Calculated properties

Q: What does DFT (LDA) give for rhombohedral HgMg$_{2}$S$_{2}$Se (R3m)?
A: The mean atomic volume is 24.3 Å³ per atom.

Task: estimate the r²SCAN+D3(BJ) result for trigonal mercury monoxide (P3$_{2}$21) (uniaxial strain ε = +0.8% along [0001]).
Answer: mean atomic volume 16.3 Å³ per atom
Measurements on unstrained HgO (Imm2) find a volume of 16.13 Å³/atom (diffraction).

Task: estimate the DFT-HSE06 result for orthorhombic MgO$_{5}$Si$_{2}$ (Cmcm).
Answer: mean atomic volume 9.5 Å³ per atom

Task: estimate the DFT-HSE06 result for triclinic S$_{8}$SnVWZr (P$\bar{1}$).
Answer: mean atomic volume 21.6 Å³ per atom

Q: What does DFT-r2SCAN give for caesium silver bismuth chloride double perovskite (Fm$\bar{3}$m) (under biaxial strain of -1.6% in the (001) plane)?
A: The mean atomic volume is 31.0 Å³ per atom.
As measured, unstrained Cs2AgBiCl6 (Fm-3m) has a volume of 31.43 Å³/atom (293 K, diffraction).

Task: estimate the BEEF-vdW result for orthorhombic IrPb (Cmcm).
Answer: mean atomic volume 22.2 Å³ per atom
In experiments on IrPb (P63/mmc), the volume is 19.21 Å³/atom (diffraction).

Task: estimate the DFT-PBEsol result for TiB (Pnma).
Answer: mean atomic volume 10.4 Å³ per atom
Experimentally, it has a volume of 10.67 Å³/atom (diffraction).

Q: What does DFT (LDA) give for hexagonal SiTi$_{2}$ (P6$_{3}$/mmc)?
A: The mean atomic volume is 14.3 Å³ per atom.

Task: estimate the DFT-PBEsol result for monoclinic MgS$_{2}$Se$_{4}$Zn$_{5}$ (Cm) (uniaxial strain ε = -0.5% along [001]).
Answer: mean atomic volume 21.8 Å³ per atom

Task: estimate the DFT-HSE06 result for CdVO3 (Cmcm).
Answer: mean atomic volume 16.1 Å³ per atom
Experimentally, CdVO3 (Pnma) has a volume of 13.39 Å³/atom (diffraction).

Q: What does r²SCAN+D3(BJ) give for trigonal BrIrTe (P3m1)?
A: The mean atomic volume is 25.6 Å³ per atom.

Task: estimate the DFT (LDA) result for orthorhombic PtRh$_{3}$ (Cmmm).
Answer: mean atomic volume 13.6 Å³ per atom

Task: estimate the PET-MAD-S 1.6 (machine-learned potential) result for tetragonal dihafnium silicide (I4/mcm) (uniaxial strain ε = +2% along [110]).
Answer: mean atomic volume 18.8 Å³ per atom

Task: estimate the DFT-HSE06 result for hexagonal B$_{4}$HfTi (P6/mmm) (2/2 SL).
Answer: mean atomic volume 9.1 Å³ per atom

Q: What does DFT-PBEsol give for rhombohedral Cd$_{7}$SeTe$_{6}$ (R3m)?
A: The mean atomic volume is 33.3 Å³ per atom.

Task: estimate the DFT-r2SCAN result for trigonal Al$_{2}$HfTi$_{3}$ (P$\bar{3}$m1).
Answer: mean atomic volume 17.3 Å³ per atom

Q: What does PET-OMAD-S (machine-learned potential) give for orthorhombic Al$_{4}$As$_{3}$Sb (Pmm2) (under biaxial strain of -0.5% in the (001) plane)?
A: The mean atomic volume is 24.2 Å³ per atom.

Q: What does DFT-r2SCAN give for AgGaSiSe4 (I-4)?
A: The mean atomic volume is 25.5 Å³ per atom.

Q: What does DFT-PBEsol give for rhombohedral lead hafnium oxide (R3m)?
A: The mean atomic volume is 14.2 Å³ per atom.
As measured, PbHfO3 (Pbam) has a volume of 14.10 Å³/atom (100 K, diffraction).

Q: What does TM give for orthorhombic Ga$_{2}$InN$_{3}$ (Imm2) (under an applied pressure of 7.5 GPa)?
A: The mean atomic volume is 12.2 Å³ per atom.

Task: estimate the MACE-MPA-0 (machine-learned potential) result for tetragonal Al$_{2}$AuTi$_{3}$ (P4/mmm).
Answer: mean atomic volume 16.5 Å³ per atom

Q: What does DFT (LDA) give for orthorhombic MoNW (Pmmn)?
A: The mean atomic volume is 11.7 Å³ per atom.

Q: What does DFT-PBEsol give for orthorhombic MoNb$_{6}$Pt$_{3}$W$_{2}$ (Immm)?
A: The mean atomic volume is 16.4 Å³ per atom.

Q: What does AM05 give for K (Im-3m)?
A: The mean atomic volume is 74.0 Å³ per atom.
When it is measured, the volume is 72.23 Å³/atom (78 K, diffraction).